Calculated properties

compound, space group, theory, result, lab value
tetragonal Cu2FO2Rb, "I41md, No. 109", r2SCAN meta-GGA, maximum on-site magnetic moment 0.59 μB; magnetic polarization J 0.00 T; energy change from FM to the most stable non-FM ordering -41 meV per magnetic atom, -
rhombohedral MgMn2O6Pb, "R-3, No. 148", r²SCAN+rVV10, total magnetic moment per atom 0.00 μB per atom, -
monoclinic Br6CsNb, "C2/c, No. 15", HSE06 hybrid DFT, computed band gap 2.38 eV, -
trigonal AgBiTe2, "P3m1, No. 156", r²SCAN+rVV10, volume 31.7 Å³ per atom, AgBiTe2 (P-3m1): volume = 29.89 Å³/atom (diffraction)
orthorhombic NTe2Th, "Cmcm, No. 63", r²SCAN+rVV10, volumetric mass density 7.95 g/cm^3; energy relative to competing phases 90 meV atom⁻¹; atomization energy per atom 5.27 eV/atom; Fermi-level density of states 0.21 per eV per atom, -
cubic Cl6Cs2ISb, "Fm-3m, No. 225", HSE06 hybrid DFT, computed band gap 0.60 eV, -
tetragonal Cu2Ge2Sr, "P4/nmm, No. 129", r2SCAN meta-GGA, total magnetic moment per atom 0.00 μB per atom, -
tetragonal Cl2O5Sc2Sr3, "I4/mmm, No. 139", HSE06 hybrid DFT, computed smallest direct gap 6.09 eV; volumetric mass density 4.18 g/cm^3; energy relative to competing phases 0 meV atom⁻¹, -
cubic CaLiSb, "F-43m, No. 216", r²SCAN+rVV10, ΔE_f -0.98 eV/atom, -
monoclinic MgO6V2, "C2/c, No. 15", r2SCAN meta-GGA, shear modulus μ 33.7 GPa; Young modulus 85 GPa, -
YPt2, Fd-3m, DFT (PBE), volume 19.0 Å³ per atom, volume = 18.34 Å³/atom (diffraction)
orthorhombic OV, "Pbcm, No. 57", r²SCAN+U, volume 10.0 Å³ per atom, OV (Fm-3m): volume = 8.74 Å³/atom (diffraction)
orthorhombic Li3O4Ta, "Pmn21, No. 31", HSE06 hybrid DFT, computed smallest direct gap 7.21 eV; volumetric mass density 4.90 g/cm^3; energy relative to competing phases 29 meV atom⁻¹, "Li3O4Ta (alloy, Fm-3m): smallest direct gap = 4.95 eV (diffuse reflectance)"
tetragonal Bi2Mn3O2Sr2, "I4/mmm, No. 139", r2SCAN meta-GGA, total magnetic moment per atom 0.00 μB per atom, -
Na4TiSe4, P-421c, r2SCAN meta-GGA, total magnetic moment per atom 0.00 μB per atom, -
tetragonal B2CuLiSe4, "I-4, No. 82", r²SCANh, total magnetic moment per atom 0.00 μB per atom, -
tetragonal AlHfNb2, "P42/mmc, No. 131", r2SCAN meta-GGA, volumetric mass density 8.84 g/cm^3; atomization energy per atom 5.88 eV/atom; Fermi-level density of states 1.124 per eV per atom, -
tetragonal IrSi3Sr, "I4mm, No. 107", DFT (PBE), total magnetic moment per atom 0.00 μB per atom, -
hexagonal MgMnTe3V, "P-6c2, No. 188", r²SCAN+rVV10, maximum on-site magnetic moment 4.41 μB; magnetic polarization J 0.00 T; energy change from FM to the most stable non-FM ordering -99 meV per magnetic atom, -
MnVO3, Cmcm, r2SCAN meta-GGA, total magnetic moment per atom 1.04 μB per atom, -
SrMgSe2, R-3m, r²SCANh, total magnetic moment per atom 0.00 μB per atom, -
YCuOSe, P4/nmm, r²SCAN+rVV10, volumetric mass density 6.37 g/cm^3; energy relative to competing phases 8 meV atom⁻¹; atomization energy per atom 5.72 eV/atom, -
NaLaS2, P63/mmc, r2SCAN meta-GGA, high-frequency dielectric constant ε_∞ (r2SCAN) 4.73, -
tetragonal Cu2O4Zn, "I41/a, No. 88", r2SCAN meta-GGA, volumetric mass density 5.98 g/cm^3; energy relative to competing phases 79 meV atom⁻¹; atomization energy per atom 3.80 eV/atom, -
tetragonal BeCN2, "I-4m2, No. 119", "PBEsol, Reuss's bound at 300 K", Reuss lower bound on the bulk modulus at T = 300 K from GGA-PBEsol 103 GPa, -
rhombohedral Co3NiY2, "R-3m, No. 166", r2SCAN meta-GGA, volumetric mass density 7.38 g/cm^3; energy relative to competing phases 33 meV atom⁻¹; atomization energy per atom 4.69 eV/atom; Fermi-level density of states 0.30 per eV per atom, -
monoclinic Fe4Pd3Rh, "C2/m, No. 12", r2SCAN meta-GGA, maximum on-site magnetic moment 3.33 μB; magnetic polarization J 1.57 T; modulus of the electron spin polarization P(E_F) 64 %, -
Sc4Ni3Al4Si4, I4/mmm, DFT (PBE), volumetric mass density 3.93 g/cm^3; energy relative to competing phases 93 meV atom⁻¹; atomization energy per atom 4.83 eV/atom; Fermi-level density of states 0.58 per eV per atom, -
cubic Al3LiP4Zn, "P-43m, No. 215", a fit to the RPA's screening (on r²SCAN's bands), screening parameter 1.22 Å⁻¹, -
cubic LiPt, "Fd-3m, No. 227", DFT (PBE), volume 14.5 Å³ per atom, LiPt (P-6m2): volume = 13.62 Å³/atom (diffraction)
orthorhombic NaO3Sb, "Pnma, No. 62", r2SCAN meta-GGA, computed smallest direct gap 2.08 eV, "NaO3Sb (ilmenite, R-3): band gap = 3.6 eV"
cubic GeLi4O4, "P-43m, No. 215", r2SCAN meta-GGA, volumetric mass density 3.36 g/cm^3; energy relative to competing phases 136 meV atom⁻¹; atomization energy per atom 4.41 eV/atom, -